Calculated properties

crystal	space group	system	experimental value	method	remark	result
orthorhombic ZnGeN2	Pna21	-3% biaxial strain in the (001) plane	ZnGeN2 (Pna21): a = 5.467, b = 6.446, c = 5.191 Å (powder XRD, on the paper's own axes)	PBEsol	-	unit-cell edge length a 5.281 Å; unit-cell edge length b 6.216 Å; c 5.268 Å; density ρ 6.377 g/cm³; average nearest-neighbor distance ⟨d$_{NN}$⟩ 1.872 Å; shortest Ge–neighbor distance in the first coordination shell 1.835 Å
Ti$_{5}$NiSnGe	Amm2	-	-	BLYP	-	calculated E$_{gap}$ 0.00 eV
PbZnTe2	-	sheet	-	revPBE+D3(BJ)	doubtful	ionisation energy 5.29 eV
anti-CdCl2-type cesium monoxide	-	(0001) plane strained biaxially by +2.4%	-	r2SCAN+D3(BJ)	-	static dielectric constant κ 11.2
wurtzite indium(III) arsenide	-	(11$\bar{2}$0) plane strained biaxially by -1%	unstrained InAs (F-43m): volume 27.79 Å³/atom (diffraction)	PET-OMat-S (machine-learned potential)	-	cell volume per atom 29.3 A^3/atom
CsCl-type ErZn	-	uniaxial strain ε = +2% along [110]	-	PBEsol	-	cell volume per atom 21.8 A^3/atom
MoW$_{2}$S$_{3}$Se$_{3}$	-	sheet	-	PBE	doubtful	ionisation energy 5.86 eV
Pt3NiSi4	Pm	+3% biaxial strain in the (001) plane	-	RPBE	-	calculated E$_{gap}$ 0.00 eV
wurtzite ZnS	P63mc	started as wurtzite	-	PET-OMat-S (machine-learned potential)	-	energy relative to the P63mc (form 1) phase 1.29 meV/atom
Pb$_{3}$SnRu$_{2}$O$_{9}$	P4/mmm	-	-	AM05	-	magnetization M 0.22 Bohr magnetons per atom
sodium metagermanate	Cmc2$_{1}$	-	-	PBEsol	-	hole conductivity effective mass (directional harmonic mean) 3.308 m₀
low quartz (silicon dioxide)	-	uniaxial strain ε = -2% along [0001]	unstrained SiO2 (P3221): highest zone-centre phonon 1157 cm⁻¹ (1.5 K, infrared reflectivity fit)	PBEsol	without LO-TO splitting	highest Γ-point phonon frequency 1136 cm^-1
YNi2B2C	I4/mmm	+1.5% biaxial strain in the (110) plane	-	PBE	-	electronic density of states near the Fermi level (within about 0.2 eV) 0.514 states/eV per atom; total energy per atom referenced to zero strain 5.107 meV/atom; mean in-plane stress (negative in compression) 5.305 GPa
Al$_{2}$B$_{4}$N$_{5}$As	Amm2	-	-	optB88-vdW	doubtful: it includes the strain energy of another functional's geometry	heat of formation -0.55 eV per atom
Sn$_{4}$S$_{5}$Se$_{3}$	P3m1	biaxially strained by +3% in the (0001) plane, cell otherwise fixed	-	PBE+D3(BJ)	-	electron band mass 0.38 m₀
Cd$_{6}$S$_{3}$Se$_{2}$Te	P3m1	(0001) plane strained biaxially by -0.75%	-	Stillinger-Weber (force field)	-	total energy per atom referenced to zero strain 1.098 meV/atom; mean in-plane stress (negative in compression) -0.882 GPa